First-principles data

Crystal & Symmetry & Case & Theory & Remark & Result & lab value \\
\hline
CoNi3GeSi3 & Pm & - & PBEsol & - & density of states N(E) averaged over approximately E$_{F}$ ± 0.2 eV 0.278 states/eV per atom & - \\
ordered Ti$_{0.5}$Hf$_{0.5}$Se$_{2}$ & P$\bar{3}$m1, No. 164 & - & rev-vdW-DF2 & doubtful & density of states N(E) averaged over approximately E$_{F}$ ± 0.2 eV 0.194 states/eV per atom & - \\
CdZnSSe & Cm, No. 8 & (010) plane strained biaxially by -3% & PBE & - & theoretical bandgap energy 1.15 eV & Cd0.5Zn0.5S0.5Se0.5 (wurtzite, P63mc): band gap 2.45 eV (film, 300 K, optical transmission) \\
Mo$_{3}$TaS$_{6}$Se$_{2}$ & P3m1, No. 156 & - & GFN1-xTB (tight binding) & - & theoretical bandgap energy 0.00 eV & - \\
ordered Si$_{0.5}$Sn$_{0.5}$ & P6$_{3}$mc, No. 186 & - & GFN1-xTB (tight binding) & - & frequency of the lowest Γ-point optical mode (negative values denote imaginary frequencies) 25.03 cm⁻¹ & - \\
SnMoS$_{4}$ & P$\bar{6}$m2, No. 187 & (0001) plane strained biaxially by -1% & r2SCAN & - & theoretical bandgap energy 0.28 eV & - \\
In4Al2P5Sb & Cm & - & GFN1-xTB (tight binding) & without LO-TO splitting & ω$_{max}$(Γ) 377 cm⁻¹ & - \\
Na2FeAlF7 & Imma & - & PBE+U & - & mean atomic volume 12.8 Å³/atom & - \\
LiBaGaF$_{6}$ & P$\bar{3}$1c, No. 163 & +1% [0001] uniaxial strain & HSE06@PBE & - & theoretical bandgap energy 8.33 eV & - \\
Na$_{2}$LaYO$_{4}$ & C2/m, No. 12 & -3% [100] uniaxial strain & HSE06@PBE & - & theoretical bandgap energy 5.64 eV & - \\
CuO & P4$_{2}$/mmc, No. 131 & (001) plane strained biaxially by -1.5% & PBEsol & - & density of states N(E) averaged over approximately E$_{F}$ ± 0.2 eV 0.573 states/eV per atom; avg. Fermi velocity v$_{F}$ 2.887 10⁵ m/s & - \\
Y2AlN3 & P-3m1 & at 8 GPa & PBE & - & electron band mass 0.26 m0 & - \\
Ti2WMoTe8 & P-6m2 & -0.8% uniaxial strain along [1-100] & rev-vdW-DF2 & - & lattice parameter a 3.618 Å; cell length c 27.65 Å; crystal density 7.361 g/cm^3; nearest-neighbor distance averaged over all atoms 2.757 Å; smallest first-neighbour distance of titanium 2.765 Å; maximum first-shell Ti–neighbour separation r$_{max}$ 2.768 Å & - \\
AlB2-type VB$_{2}$ & - & - & r2SCAN & - & elastic stiffness constant C$_{13}$ 123.1 GPa; elastic stiffness constant C$_{33}$ 513.1 GPa; elastic stiffness constant C$_{44}$ 234.2 GPa; ν$_{VRH}$ 0.163; polycrystalline P-wave velocity 11.11 km s⁻¹; transverse wave speed c$_{T}$ in a polycrystalline solid 7.046 km s⁻¹ & - \\
NbSSe & - & two-dimensional (2D) nanosheet & LDA & doubtful & WF 6.04 eV & - \\
BAs & F$\bar{4}$3m, No. 216 & keeping the BP lattice & r2SCAN & - & direction-averaged hole mass m$_{h}$ (harmonic mean) 0.217 m0 & - \\
SnSi5 & P3m1 & - & TASK & - & theoretical smallest direct gap 1.130 eV & - \\
Fe$_{3}$Mn$_{2}$Ni & P4/mmm, No. 123 & - & WC & - & density of states N(E) averaged over approximately E$_{F}$ ± 0.2 eV 1.477 states/eV per atom; spin polarisation of the electronic states near the Fermi level -2.83 %; maximum site-projected spin moment 2.072 μ_B & - \\
CdSnSb$_{2}$ & P3m1, No. 156 & +1% [0001] uniaxial strain & PBEsol & - & density of states N(E) averaged over approximately E$_{F}$ ± 0.2 eV 0.280 states/eV per atom; energy relative to the unstrained structure 0.292 meV/atom; uniaxial stress (+ tensile, − compressive) 0.572 GPa & - \\
HfGeO$_{4}$ & Pmn2$_{1}$, No. 31 & - & LDA+U & - & electron band mass 0.36 m0 & - \\
B2 RuTa & Pm$\bar{3}$m, No. 221 & - & optB88-vdW & doubtful: the cell is unstable against strain in DFT & elastic stiffness constant C$_{11}$ 155.4 GPa; elastic stiffness constant C$_{12}$ 299.4 GPa; elastic stiffness constant C$_{44}$ 76.72 GPa & - \\
Ge3Si & P3m1 & -4.5% biaxial strain in the (0001) plane & B3PW91 & - & theoretical bandgap energy 0.94 eV & - \\
Sn$_{5}$Si$_{6}$ & C2/c, No. 15 & - & PBEsol & - & mean atomic volume 21.3 Å³/atom & - \\
Ru$_{2}$NiAl$_{3}$ & Cmmm, No. 65 & (001) plane strained biaxially by -0.75% & SevenNet-l3i5 (machine-learned potential) & - & energy relative to the unstrained structure 1.286 meV/atom; half-trace of the in-plane stress tensor (compression negative) -2.061 GPa & - \\